Calculated properties

| Compound | Symmetry | Case | expt. | Method | Remark | Result |
|---|---|---|---|---|---|---|
| non-crystalline InGaZnO₄ | - | O atom (bonded to 1 In and 2 Ga; 3.86 Å from the defect) at an O vacancy holding two H (charge +2; as one H on metal and a hydroxyl; the missing O was bonded to 3 In and 1 Zn; nearest metals In at 1.8 Å, Zn at 2.0 Å, In at 2.4 Å, In at 2.6 Å and Ga at 3.5 Å) | - | HSE06 on r²SCAN geometries | such values missed their lab check; a learned potential made the glass; includes a lasting rearrangement of the glass | C_Q (e²qQ/h) of ¹⁷O 4.88 MHz |
| a-Si₃N₄ surface bearing 4.3 NH₂ groups and 4.3 NH groups per nm² | - | reaction N-H* + HfCpCl3 → N-HfCl3* + CpH (HfCpCl3 = trichloro(cyclopentadienyl)hafnium), 1.16 nm² surface unit cell | - | HSE06-D3(BJ)//r²SCAN+rVV10 | r2SCAN+rVV10 missed its lab check on barriers; its edge-sharing tetrahedra may be unusually reactive; one patch of a glass that a learned potential made; the slab has a lower form | ΔE‡ (from the adsorbed state) 1.82 eV; apparent barrier (transition state vs. separated reactants) 0.11 eV |
| the gas-phase dissociation InH3(AsH3) → InH2(AsH3) + H | - | - | - | CCSD(T)//ωB97X-D3(BJ) | not checked against measurements | bond dissociation energy at 0 K 3.10 eV |
| amorphous In-Ga-Zn oxide (In:Ga:Zn = 3:1:2) | - | O atom (bonded to 3 In and 1 Ga; 3.81 Å from the defect) at interstitial H (charge +1; as a hydroxyl; nearest metals In at 2.6 Å, In at 2.6 Å, In at 2.7 Å, Ga at 2.8 Å and Ga at 2.9 Å) | - | LAK on r²SCAN geometries | such values missed their lab check; a learned potential made the glass | C_Q (e²qQ/h) of ¹⁷O -3.21 MHz |
| MgNi₂P | Pnma | cell edges a, b, c in order of decreasing length | a = 6.477, b = 6.364, c = 5.001 Å (Guinier X-ray powder diffraction, on the paper's own axes) | r²SCAN | - | a 6.405 angstrom; b 6.294 angstrom; cell length c 4.978 angstrom |
| ceria (CeO2) | Fm-3m | interstitial Si | - | r²SCAN with HSE06 band edges + a polaron self-interaction correction | a lower state may be missing; an unsure finite-size correction | 0–0 transition energy for hole capture starting from charge state +3 2.90 eV; Franck–Condon relaxation energy on hole trapping by the +3 charge state 0.56 eV; ⟨ħω⟩ (h⁺ capture, initial q = +3) 65 meV; S (Huang–Rhys, lower bound) for h⁺ capture at q = +3 8.7; classical barrier for nonradiative hole capture in charge state +3 2.45 eV; free-to-bound emission linewidth at 300 K (hole capture in charge state +3) 0.49 eV |
| Nb3B3C | Cmcm | r2SCAN structure, axes c < a < b | - | PBEsol + Boltzmann transport with a constant mean free path | not checked against measurements | three-axis-averaged transverse orbital Δρ/ρ(0) at Bℓ = 100 T nm (ℓ the mean free path) 4.0 %; three-axis-averaged transverse orbital Δρ/ρ(0) at Bℓ = 1000 T nm (ℓ the mean free path) 90 %; longitudinal orbital magnetoresistance Δρ/ρ at Bℓ = 100 T nm, averaged over three axes 2.1 %; longitudinal orbital magnetoresistance Δρ/ρ at Bℓ = 1000 T nm, averaged over three axes 24 % |
| the gas-phase reaction SiH3(OH) → SiH3 + OH | - | - | - | ωB97M-V//PBE0-D3(BJ) | not checked against measurements | reaction enthalpy for bond cleavage at 298 K 514.6 kJ mol⁻¹; reaction Gibbs energy, ΔrG, at T = 298 K and p = 1 bar 472 kJ mol⁻¹; reaction Gibbs energy, ΔrG, at T = 500 K and p = 1 bar 443 kJ mol⁻¹; reaction Gibbs energy, ΔrG, at T = 700 K and p = 1 bar 413 kJ mol⁻¹ |
| bare (0001) surface of α-Al₂O₃ | - | ligand transfer O* + NbF5 → O-NbF4* + F*, which hands F to a top Al atom (originally bonded to 3 O), surface unit cell of 1.37 nm² | - | transition-state theory on r²SCAN+rVV10 | not checked against measurements; a higher saddle may lie on the way | base-10 logarithm of the forward rate constant in s⁻¹ at 150 °C, with the adsorbed state as the initial state 11.6; base-10 logarithm of the forward rate constant in s⁻¹ at 250 °C, with the adsorbed state as the initial state 11.9; base-10 logarithm of the forward rate constant in s⁻¹ at 350 °C, with the adsorbed state as the initial state 12.1 |
| Si(111):H (1 H per top Si) | - | etch step (*Si)Si(OH)3 + H2O(g) → *SiH + Si(OH)4(g) (H2O breaking the last Si-Si back bond; once the site has reacted with 2 H2O), 1.15 nm² supercell | - | HSE06-D3(BJ)//r²SCAN+rVV10 | r2SCAN+rVV10 missed its lab check on barriers; may include the relief of strain in an etched pit | energy barrier for the back reaction from the adsorbed product complex 2.63 eV |
| gas-phase dissociative ionization e⁻ + GaH3(py) → GaH3⁺ (as loosely held pieces) + pyridine + 2 e⁻ | - | py: pyridine | - | PBE0-D3(BJ)//ωB97X-D3(BJ) | not checked against measurements | thermochemical threshold at 0 K 11.05 eV |
| MgCl2(10-14) | - | reaction Mg* + THF(g) → Mg(THF)* at a top Mg atom (originally bonded to 5 Cl), 1.56 nm² cell | - | r²SCAN+rVV10 | not checked against measurements | reaction energy of ligand uptake -1.18 eV |
| gas-phase dissociation Hf(NMe2)2⁻ → Hf(NMe2) + NMe2⁻ | - | - | - | ωB97M-V//ωB97X-D3(BJ) | not checked against measurements; more diffuse functions might bind the anion more; the ion is at best metastable | energy of dissociation at 0 K 3.33 eV |
| the aqueous cleavage of the Ge-H bond of Ge(GeH3)(OH)2-H (a cluster model of germanium) by HF | - | 3 further explicit waters, etchant at 1 mol/L, associative path | - | LC-ωPBE-D3(BJ)/SMD//B3LYP-D4 | this method missed its lab check; in ωB97M-V/SMD it lies below a neighboring minimum, so is no barrier from that side | relative Gibbs free energy of TS1 (Ge-F bond forming and 2 H transfers, 25 °C, separated reactants set to zero) 54.7 kJ mol⁻¹ |
| aqueous half-reaction [CeF4(H2O)4] + e⁻ ⇌ [CeF4(H2O)2]⁻ + 2 H2O | - | - | - | LC-ωPBE-D3(BJ)/SMD//B3LYP-D4 with no outer waters and a literature proton hydration energy | the same calculation in ωB97M-V/SMD missed its lab check; the method's mean absolute error on like measurements is 0.44 V | E⁰ vs. standard hydrogen electrode 1.08 V |
| clean m-ZrO₂ (-111) surface | - | etch step PF3(g) → F (on 1 Zr) + PF2 (on 1 O and 2 Zr) (PF3 breaking its P-F bond), 1.33 nm² supercell | - | rev-vdW-DF2//r²SCAN+rVV10 | not checked against measurements; the path starts from an adduct | pre-reaction adsorption energy (negative = favorable) -1.25 eV |
| CCHCHO adsorbed on Cu(111) | - | - | - | rev-vdW-DF2 | this method missed its lab check | ΔEf (vs. CH₄(g), H₂O(g), H₂(g)) 5.08 eV |
| gas-phase dissociation GaH(OMe)2⁺ (rearranged) → Ga(OMe)2⁺ + H | - | - | - | ωB97M-V//ωB97X-D3(BJ) | not checked against measurements | energy of dissociation at 0 K 1.98 eV |
| rutile O₂Sn | P4₂/mnm | C at the O position, charge +4, atom: C with 3 O at 1.43 to 1.45 Å and 1 Sn at 2.35 Å, part of the defect | - | r²SCAN | metastable, as the same atoms form a lower defect; a lower, rearranged state exists | ground-state partial charge on carbon from Bader analysis 1.14 e |
| one Re atom on free-standing pristine monolayer 1H-MoS2 | - | - | - | rev-vdW-DF2 on r²SCAN+rVV10 geometries | the same calculation in r2SCAN+rVV10 missed its lab check; a second code binds it more weakly; a lower state that displaces an atom of the sheet isn't counted | E_sheet + E_free atom − E_sheet+atom at the most stable site 2.83 eV |
| gaseous LaCl3(AsH3) | - | name: (arsine)trichlorolanthanum | - | B2GP-PLYP-D3(BJ)//ωB97X-D3(BJ) | not checked against measurements | vertical ionization potential 10.57 eV; adiabatic ionisation energy 9.20 eV; vertical electron affinity (VEA) 0.57 eV; adiabatic electron affinity 1.07 eV; first VDE of the corresponding monoanion 1.40 eV |
| the reaction Mo(CH3C(CH2)(CH3)N)((CH3)3CN)Cl2* → Mo((CH3)3CN)Cl2* + CH3C(CH2)(CH3)N* on Mo(110) | - | - | - | rev-vdW-DF2 | this method missed its lab check; the barrier may be far too high, as the path may not begin at the reactant's lowest pose; further bonds break past the saddle | activation energy (Ea) relative to the adsorbed reactant state 0.68 eV |
| CHCO adsorbed on the Ru(0001) surface | - | - | - | RPBE//rev-vdW-DF2 | the same calculation in rev-vdW-DF2 missed its lab check | ΔEf (vs. CH₄(g), H₂O(g), H₂(g)) 3.04 eV |
| (101) face of α-cristobalite (SiO₂) bearing 4.9 single silanols (≡Si–OH) per square nanometre | - | reaction O-SiH3* + H → O-SiH2* + H2 (hydrogen abstraction by a radical; following O-H* + SiH3(NiPr2) → O-SiH3* + HNiPr2; the grafted Si is bonded to one O of the surface), 1.63 nm² surface cell | - | HSE06-D3(BJ)//r²SCAN+rVV10 with a CCSD(T) cluster correction | not checked against measurements; no other adsorption site was searched | adsorption energy prior to reaction (negative values indicate binding) -0.03 eV |